Simulation summary

[PBEsol] AgInS2 [No. 166]: average DOS within approximately ±0.2 eV of the Fermi level = 0.193 states/eV per atom, mean Fermi speed = 3.402 10⁵ m/s, single-crystal elastic constant C11 = 132.2 GPa, single-crystal elastic constant C12 = 62.64 GPa, single-crystal elastic constant C13 = 62.91 GPa, single-crystal elastic constant C33 = 109.7 GPa
[PBEsol] magnesite (MgCO3) [No. 167], P = 6 GPa: V/N = 8.8 Å3/atom; vs lab value: MgCO3 (R-3c) at ambient pressure: volume 9.31 Å³/atom (diffraction)
[GLLB-SC] rock-salt CaO, -1.6% [111] uniaxial strain: directional harmonic mean hole mass ⟨1/m_h*⟩⁻¹ = 1.232 m0
[PBE] TaNbP2 [No. 7]: V/N = 15.9 Å3/atom